DFT results

r2SCAN run on Lu2CdO4 (100) surface in Fd-3m (remark: may be polar) finished: specific surface energy = 1.53 J/m^2
the Boltzmann equation for a metal (on r2SCAN's electron-phonon coupling, with PBEsol's spin-orbit correction) run on PtTe in R-3m, spin-orbit: if heavy finished: phonon-limited electrical resistivity at 300 K (r2SCAN, including any spin-orbit correction) = 15.40 micro-ohm cm, r2SCAN electron-phonon resistivity at 300 K in the lowest-resistivity direction, including any SOC correction = 12.39 micro-ohm cm, r2SCAN electrical resistivity anisotropy ratio (max/min, including any SOC correction) = 2.41, electron MFP at 300 K (r²SCAN, incl. SOC correction if any) = 8.8 nm, electron Drude lifetime τ_D at T = 300 K from r2SCAN, with spin–orbit correction if any = 10.8 fs, 300 K resistivity of 8-nm-wide square nanowires from r2SCAN, corrected for spin-orbit interaction where applicable = 24.9 micro-ohm cm
r2SCAN run on AgScV2Te4 in R3m finished: thermal-conductivity-weighted median phonon mean free path at 300 K from r2SCAN BTE calculations = 25.6 nm, 4-phonon to total scattering rate ratio for heat-carrying modes (phonon BTE, r2SCAN, 300 K) = 16.0 %
r2SCAN+rVV10 run on Ba4PdAs2 (20-1) surface in Cc finished: specific surface energy = 0.67 J/m^2
r2SCAN run on ZB gallium(III) arsenide finished: crystallographic density D_x = 5.28 g/cc, decomposition energy (negative if stable) = -454 meV atom⁻¹, cohesive energy = 3.31 eV/atom [experiment: density 5.35 g/cm³ (zincblende, 300 K), cohesive energy 3.17 eV per atom (enthalpy of atomisation)]
PBE0 run on Na4Al2TaNbO10 in Pm finished: total magnetic moment per atom = 0.00 μ_B/atom
G0W0 with spin-orbit coupling run on gallium(III) nitride in R3m finished: calculated band gap = 3.41 eV [experiment: GaN (2H, P63mc): band gap 3.4 eV]
r2SCAN+rVV10 run on BeTa4Se4S4 in F-43m finished: crystallographic density D_x = 7.86 g/cc, decomposition energy (negative if stable) = 107 meV atom⁻¹, cohesive energy = 5.60 eV/atom, total density of states (TDOS) at E_F = 0.36 per eV per atom
r2SCAN run on Tl2Sb2O(PO4)2 (111) surface in P-1 finished: specific surface energy = 0.14 J/m^2
r2SCAN run on Y2AuC2 in I4/mmm finished: total magnetic moment per atom = 0.00 μ_B/atom
r2SCAN+U run on YNi2InO7 in Imma finished: bulk modulus K = 216 GPa
r2SCAN+rVV10 run on ZnIn2O2F4 in P42/mnm finished: atomic volume = 12.7 A^3/atom
r2SCAN run on barium zinc fluoride in Cmc21 finished: formation energy = -3.41 eV/atom
r2SCAN+rVV10 with independent particles and HSE06's gap run on indium monotelluride in R3m finished: polarization-dependent absorption edge shift = 1.05 eV, ε_∞ (IPA) = 8.97, photovoltaic efficiency limit for an absorber thickness of 500 nm = 24.0 %, α at λ = 589 nm = 2.52 per μm
r2SCAN run on Li5Cd4SnSb3 in P-42m finished: G = 26 GPa, Young's modulus = 64 GPa
HSE06 run on SrPd3O4 in Pm-3n finished: atomic volume = 12.3 A^3/atom [experiment: volume 12.36 Å³/atom (diffraction)]